crystal; symmetry; case; functional; atomic volume [Å³/atom]; measured
orthorhombic Mn5Si (manganese silicide); Cmmm; at p = 2 GPa; PBEsol; 10.5; -
hexagonal Zr2Al intermetallic; P-62m; -; LDA; 20.0; -
monoclinic LaTaO4 (lanthanum tantalum oxide); C2/c; -; PET-OMAD-S (machine-learned potential); 13.9; LaTaO4 (Cmc21): volume 13.72 Å³/atom (diffraction)
cubic MoNi2 intermetallic; Fd-3m; -; OFR2; 11.8; -
rock-salt CsF; -; uniaxial strain ∥ [001]: +0.8%; PBEsol; 26.6; unstrained CsF (Fm-3m): volume 27.11 Å³/atom (diffraction)
orthorhombic Ta3Mo5 intermetallic; Cmmm; -; PET-MAD-S 1.6 (machine-learned potential); 16.5; -
cubic PtPd6Au intermetallic; Fm-3m; -; PBEsol; 14.9; -
orthorhombic ZnP2 (zinc phosphide); Pna2_1; -; MS-PBEl; 19.9; ZnP2 (P43212): volume 19.82 Å³/atom (diffraction)
monoclinic InAlP2 (indium aluminum phosphide); C2/m; -; HSE06; 18.2; -
CaMg2NP; P4/mmm; -; N12-SX; 16.2; -
Sn4GeTe5; R-3m; -; PBEsol; 30.0; -
orthorhombic NbMo2Ru intermetallic; Ama2; -; PET-OMAD-S (machine-learned potential); 15.5; -
orthorhombic CdZn2S3 (cadmium zinc sulfide); Cmc2_1; -; PET-MAD-S 1.6 (machine-learned potential); 21.4; -
cubic MgAuIn intermetallic; F-43m; -; LAK; 23.5; -
monoclinic TiAl2 intermetallic; P2/m; -; r²SCAN; 16.0; TiAl2 (Cmmm): volume 16.09 Å³/atom (diffraction)
K2Ag2ThS4; C2/m; +1.6% uniaxial strain along [100]; r²SCAN; 25.5; -
monoclinic Y4SiGe3; Cm; -; GAM; 22.2; -
triclinic LuBr2Cl; P1; -; rVV10; 31.5; -
monoclinic ZrTi3C2 (zirconium titanium carbide); Pm; -; LDA; 13.5; -
orthorhombic NaBiSn2O6 (sodium bismuth tin oxide); Imm2; -; MACE-MPA-0 (machine-learned potential); 13.2; -
rhombohedral La2CoSn intermetallic; R3m; -1.6% isotropic strain within the (11-20) plane; LDA; 23.9; -
LuAlSi; I41md; -; PBEsol; 18.8; -
MgPd5; Cmmm; at 1.5 GPa; vdW-DF-cx; 14.7; -
tetragonal Pb4SeTe3; P4/mmm; -; PBEsol; 32.3; -
orthorhombic Ga3AlP2Sb2; Cmm2; uniaxial strain ∥ [001]: +4.5%; SevenNet-0 (machine-learned potential); 25.1; -
monoclinic Mg2Zn2SnSiO8; C2/m; -; r²SCAN; 10.5; -
monoclinic Cd3Zn2STe4; Cm; -3.6% isotropic strain within the (010) plane; HISS; 28.8; -
TiMo2CN2; Cm; -; HSE06; 9.8; -
tetragonal MgRh2Al intermetallic; P4/mmm; -; LDA; 13.4; -
LaPdGe2Si; I4mm; -2% biaxial strain in the (100) plane; HSE06; 18.9; -
hexagonal Y2CSe; P6_3/mmc; -; PET-OMAD-S (machine-learned potential); 19.6; -
tetragonal CaTiN2 (calcium titanium nitride); I-42d; -; r²SCAN; 14.3; CaTiN2 (Pmmn): volume 13.41 Å³/atom (293 K, diffraction)